Computed values

shortite Na<sub>2</sub>Ca<sub>2</sub>C<sub>3</sub>O<sub>9</sub>; r2SCAN+rVV10; volume 11.8 Å³/atom [experiment: volume = 12.12 Å³/atom (diffraction)]
Cu<sub>2</sub>Te (copper(I) telluride) (C2/m, #12); r2SCAN+rVV10; volume 18.7 Å³/atom